{"formula": "rutile VO2", "sg": "P4_2/mnm", "case": "(100)-oriented surface, 4.5 Å thick", "xc": "PBEsol", "mean nearest-neighbour distance [Å]": 1.791, "vertical distance between the film's topmost and bottommost nuclei [Å]": 4.149, "closest atom–atom distance [Å]": 1.787}
{"formula": "HgCd5S6", "sg": "P3m1", "case": "neutral Hg on the Cd site (site 3 of 5), supercell of 36 atoms", "xc": "LAK", "calculated width of the largest electronic gap close to EF [eV]": 1.236, "calculated gap between the highest occupied and lowest unoccupied levels [eV]": 1.236}
{"formula": "Ag", "case": "(111)-oriented surface, 11.7 Å thick", "xc": "WC", "calculated band-gap energy [eV]": 0.00, "experiment": "bulk Ag (Fm-3m): band gap = 0 eV (a metal, no gap)"}
{"formula": "zinc-blende AlP", "xc": "LDA", "volume per atom [A^3/atom]": 20.2}
{"formula": "Sn2SiGeO8", "sg": "Cmmm", "xc": "PBEsol", "lattice parameter a [Å]": 6.361, "cell length b [Å]": 6.488, "length of lattice vector c [Å]": 3.007, "theoretical density [g/cc]": 6.238, "mean nearest-neighbour distance [Å]": 1.864, "Ge–neighbour distance averaged over the 6 closest atoms [Å]": 1.927}
{"formula": "MgCaS2", "sg": "R-3m", "case": "(11-20)-oriented surface, 7.7 Å thick", "xc": "PBEsol", "surface energy per unit area [J/m²]": 0.90}
{"formula": "GaSb", "case": "(110) thin film, film thickness ~9 Å", "xc": "HSE06@PBE", "calculated lowest direct bandgap [eV]": 1.320}
{"formula": "GaAlN2", "sg": "P3m1", "case": "Mn substituting for Al (site 2 of 2), under +2% of biaxial strain in the (0001) plane, 12.5% Mn", "xc": "PBE", "net spin magnetization integrated over the cell [μ_B]": 4, "largest on-site spin moment [μ_B]": 3.033}
{"formula": "Al3P2As", "sg": "Imm2", "case": "(010)-oriented surface, 5.9 Å thick", "xc": "PBE", "surface energy per unit area [J/m²]": 0.93}
{"formula": "NbSb2", "sg": "C2/m", "case": "(010) surface, 3.6 Å film", "xc": "r2SCAN", "DOS within ~0.2 eV of EF [states/eV per atom]": 0.639}
{"formula": "2H-WTe2", "sg": "P63/mmc", "case": "sheet, 1 layer", "xc": "PBE", "EA [eV]": 3.56}
{"formula": "ZnCd2Te3", "sg": "P3m1", "case": "Li substituting for Zn, substituted fraction x = 1/4", "xc": "PBEsol", "remark": "doubtful", "length of lattice vector c [Å]": 11.02}
{"formula": "PtBaSi3", "sg": "I4mm", "xc": "r2SCAN", "DOS within ~0.2 eV of EF [states/eV per atom]": 0.328}
{"formula": "InScN2", "sg": "P3m1", "case": "C substituting for N (next to 3 In and 1 Sc), substituted fraction x = 1/18", "xc": "PBE0", "calculated width of the largest electronic gap close to EF [eV]": 2.162, "calculated gap between the highest occupied and lowest unoccupied levels [eV]": 2.162, "net spin magnetization integrated over the cell [μ_B]": 1, "largest on-site spin moment [μ_B]": 0.492}
{"formula": "ZnAgMg2", "sg": "Fm-3m", "case": "(110)-oriented surface, 9.4 Å thick", "xc": "r2SCAN", "DOS within ~0.2 eV of EF [states/eV per atom]": 0.336}
{"formula": "karrooite (Ti2MgO5)", "sg": "Cmcm", "case": "(001)-oriented surface, 15.2 Å thick", "xc": "LDA", "calculated band-gap energy [eV]": 1.97, "experiment": "bulk Ti2MgO5 (Cmcm): band gap = 3.6 eV (298 K)"}